Calculated properties

Within GGA-PBE, rhombohedral Ga1 O6 Sc3 (R3) is found to have an atomic volume of 11.4 Å3/atom.
Within r²SCAN, ErVO4 (I-4m2) is found to have a magnetic moment of 0.50 Bohr magnetons per atom.
trigonal In4 S1 Se2 Te1 (P3m1) was studied in MACE-MPA-0+D3(BJ) (machine-learned potential), where its atomic volume equals 30.5 Å3/atom.
Within optB86b-vdW, a two-dimensional (2D) nanosheet of Mo1 Se4 W1 is found to have an E_vac − E_CBM of 3.87 eV.
When Mn2Sb (P4/nmm) is measured, the volume is 18.17 Å³/atom (diffraction). Within GGA-PBE, tetragonal Mn2Sb (P4/nmm) is found to have an atomic volume of 16.6 Å3/atom.
When unstrained In1 P1 (F-43m) is measured, the hole mass is 0.4 m_e (averaged). In1 P1 (+2% (001) biaxial strain, out-of-plane dimension fixed) was studied in SCAN, where its orientationally averaged effective hole mass (harmonic average) equals 0.094 m_0.
Within LDA, monoclinic B4 Co1 Fe1 Pt2 (Pm) is found to have an atomic volume of 9.1 Å3/atom.
trigonal B5 In3 N8 (P3m1) was studied in LDA (remark: doubtful: it includes the strain energy of another functional's geometry), where its formation energy per atom equals -0.25 eV atom⁻¹.
Within HSE06@PBE, monoclinic Al2 As1 P1 (Cm) is found to have a calculated smallest valence-to-conduction band gap at the same k-point of 2.452 eV.
Within GGA-PBE, MnPd2Sb (Pm-3m) is found to have a formation energy per atom of -0.25 eV atom⁻¹.
trigonal C2 Si1 Ti1 (P3m1) (+3% (0001) biaxial strain) was studied in GGA-PBEsol, where its lowest optical phonon frequency at Γ (imaginary shown as negative) equals 117.5 cm-1, its average ε_∞ equals 12.80 and its static refractive index n(0) averaged over directions equals 3.578.
Within GGA-PBE, monoclinic Al1 Co1 Ni1 (Cm) is found to have an atomic volume of 11.6 Å3/atom.